{"compound": "MgSiN2", "space_group": "R-3m", "system": "(11-20) surface, 7.1 Å film", "method": "DFT-LDA", "theoretical band gap [eV]": 1.37, "experiment": "bulk MgSiN2 (wurtzite-type superstructure, orthorhombic, Pna21): band gap = 5.6 eV (powder, X-ray absorption and emission spectroscopy)"}
{"compound": "(110) zinc-blende SiGe surface", "system": "6.0-Å-thick slab passivated with hydrogen", "method": "GGA-PBE", "theoretical band gap [eV]": 1.55, "experiment": "Si0.5Ge0.5 (alloy, amorphous): optical gap = 1.45 eV (film, hydrogenated a-Si,Ge:H, about 50 at.% Ge, glow discharge, Tauc plot)"}
{"compound": "MnReGe2", "space_group": "P21", "system": "(001) surface, 9.6 Å film", "method": "GGA-PBEsol", "theoretical band gap [eV]": 0.00}
{"compound": "(100) t-ZrO2 surface", "system": "7.1 Å thick film", "method": "HSE06@PBE", "theoretical band gap [eV]": 5.30, "experiment": "bulk ZrO2 (tetragonal, P42/nmc): band gap = 5.8 eV"}